Simulation summary

CaTiGeO5 (space group C2/c) by G0W0 with spin-orbit coupling → calculated band gap Eg 5.01 eV
Ga10Ge2O19 (space group Cmc21) by DFT-r2SCAN → net spin moment 0.00 μ_B/atom
Zr2Hg3In3 (space group Pmmm) by r²SCAN+rVV10 → elongation of the Wulff shape 1.01, equilibrium morphology flatness 1, average surface energy of the equilibrium crystal shape 1.26 J/m2, nanoparticle formation energy (size 5 nm) -0.110 eV/atom, Wulff crystal sphericity 0.95
C15 YIr2 (space group Fd-3m) by DFT-r2SCAN → elongation of the Wulff shape 1, equilibrium morphology flatness 1, average surface energy of the equilibrium crystal shape 2.124 J/m2, nanoparticle formation energy (size 5 nm) -0.585 eV/atom, Wulff crystal sphericity 0.99
(001) NaLi3SiO4 surface (space group I4/m) by DFT-r2SCAN → specific surface energy 0.81 J/m2
SnVO4 (space group I41md), (100) surface by r²SCAN+U+rVV10 → specific surface energy 0.97 J/m2
NbO(AsO4) (space group P4/n) by DFT-HSE06 → calculated Eg (direct) 4.94 eV, calculated band-gap energy (incl. SOC) 4.71 eV
LuIrGe (space group Pnma) by DFT-r2SCAN → theoretical density 13.70 g/cc, energy relative to the most stable decomposition products -45 meV per atom, cohesive energy per atom 6.13 eV/atom, DOS at the Fermi level 0.28 per eV per atom
(131) GdCoGa2 surface (space group Cmmm) by DFT-r2SCAN → r2SCAN-calculated fluorine adsorption energy ΔE_F -1.972 eV
TaCu (space group P4/nmm) by r²SCAN+rVV10 → modulus of rigidity (G) 42 GPa, Young's modulus 117 GPa
ε-VO(PO4) (space group Cc) by DFT-r2SCAN → theoretical density 3.29 g/cc, energy relative to the most stable decomposition products -71 meV per atom, cohesive energy per atom 5.61 eV/atom
YGa8V7O24 (space group P-3m1) by r²SCAN+U → modulus of rigidity (G) 85 GPa, Young's modulus 225 GPa
PbCd16Zn15Se32 (space group I-4m2), light: sun, lifetime: 1, gap: HSE06, bands: semilocal by HSE06, with r²SCAN's spin-orbit correction → calculated band-gap energy (Eg) in the PV cell 1.41 eV
tetragonal CaTiO3 (space group I4/mcm) by GW (G₀W₀@r²SCAN) → calculated band gap Eg 4.16 eV; vs expt.: CaTiO3 (orthorhombic perovskite, Pnma): band gap 3.46 eV
LaCoGeN (space group P4/nmm) by DFT-r2SCAN → modulus of rigidity (G) 32 GPa, Young's modulus 81 GPa
(001) Sc2Pt9Sb surface (space group P4/mmm) by r²SCAN+rVV10 → specific surface energy 1.70 J/m2
BaSnF4 (space group P4/nmm) by rev-vdW-DF2 → theoretical density 5.27 g/cc, energy relative to the most stable decomposition products -23 meV per atom; vs expt.: density 5.15 g/cm³ (tetragonal, X-ray density)
Mg5ZnN4 (space group Pmmn), interstitial Cu by the study of a defect (r²SCAN, against HSE06's band edges) → defect formation energy E_f (EF at midgap, most favorable chemical potentials) 1.29 eV, ΔEf of the interstitial (EF at mid-gap, μ of the pure element) 0.91 eV
Cu2Mn3O8 (space group C2/m) by DFT-r2SCAN → V/N 10.0 Å^3/atom; vs expt.: volume 10.04 Å³/atom (diffraction)
Hf3P (space group P42/n) by DFT-r2SCAN → B0 146 GPa
CuZn7Ni8O16 (space group C2/m) by DFT-HSE06 → V/N 9.4 Å^3/atom
ZnFe2O4 (space group Imma) by r²SCAN+U → B0 192 GPa; vs expt.: ZnFe2O4 (spinel, Fd-3m): bulk modulus 178 GPa (powder, 298 K, isothermal, 3rd-order Birch-Murnaghan fit, K' free, high-pressure X-ray diffraction)
(221) cubic ZrAl3 surface by r²SCAN+rVV10 → specific surface energy 1.58 J/m2
ScTa3C4 (space group Cmmm) by DFT-r2SCAN → modulus of rigidity (G) 222 GPa, Young's modulus 533 GPa